How well do first-principles methods describe Sm2Fe2O3Se2 (I4/mmm)?

Lattice constant a. Calculations give 3.906 Å with GGA-PBEsol. Measurements give 3.998 Å.